Formula & Space group & Theory & Result & observed \\
\hline
K2BaSnTe4 & I-42m & r2SCAN+rVV10 with independent particles and HSE06's gap, at long wavelengths & Δn(ω→0) in the IPA 0.045; static refractive index in the independent-particle approximation 2.55 & - \\
Zn2(BO3)(OH) & P21 & r²SCAN & formation enthalpy -1.84 eV per atom & formation enthalpy -1.963 eV/atom (powder, solution calorimetry in hydrochloric acid) \\